Computed values

When Al₂AsB₃P₄ (#160) is calculated with HSE06, the computed largest Eg near the Fermi energy is 1.153 eV and the computed E_LUMO − E_HOMO is 1.153 eV.
When Pb_Cu in CuKS (#62) (1 in every 8 substituted) is calculated with r2SCAN+rVV10, the computed largest Eg near the Fermi energy is 0.610 eV and the computed E_LUMO − E_HOMO is 0.349 eV.
Experiment gives Cl6Cs2NaTb (Fm-3m) an optical gap of 5.08 eV (nanostructure, UV-vis absorption). We ran HSE06 on double perovskite Cl₆Cs₂NaTb (remark: doubtful) and found that its computed largest Eg near the Fermi energy is 6.352 eV.
When Ga8BiSe7 (Aem2) (far pair) is calculated with vdW-DF (remark: doubtful), the computed largest Eg near the Fermi energy is 0.550 eV.